| Formula | Symmetry | Case | experimental value | Theory | Average volume per atom [Å³ per atom] |
|---|---|---|---|---|---|
| Cs₂NaLaCl₆ (cesium sodium lanthanum chloride) | P4/mmm | P4/mmm order with 33% unlike pairs | - | PET-OMAD-S+D3(BJ) (machine-learned potential) | 32.2 |
| PbGe₃ (lead germanide) | P-4m2 | - | - | LAK | 29.2 |
| Au4InSn | C2 | -0.8% biaxial strain in the (001) plane | - | DFT-PBEsol | 19.4 |
| TaGe₂ (tantalum germanide) | I4/mmm | - | TaGe2 (P6222): volume 15.79 Å³/atom (diffraction) | DFT-PBEsol | 15.9 |
| Ni-Al compound Ni₃Al₄ | C2/m | +1% uniaxial strain along [001] | - | DFT (LDA) | 13.5 |
| Ir-Ag-Cu compound IrAgCu₄ | Pm | - | - | DFT-PBE | 13.3 |
| Mg4HfSiO8 | F-43m | - | - | DFT (LDA) | 10.2 |
| W₃MoSi₈ (tungsten molybdenum silicide) | C2/m | -1.5% uniaxial strain along [100] | - | DFT-PBEsol | 13.2 |
| Sr₂BiNbO₆ (strontium bismuth niobium oxide) | P4/mmm | - | - | DFT-r2SCAN | 15.1 |
| zinc blende GaP | F-43m | - | volume 20.24 Å³/atom (diffraction) | AM05 | 20.3 |
| Ru-Co-Al compound RuCoAl₂ | P4/mmm | - | - | DFT-r2SCAN | 12.3 |
| Hf₃TiO₈ (hafnium titanium oxide) | P-43m | - | - | revPBE | 11.1 |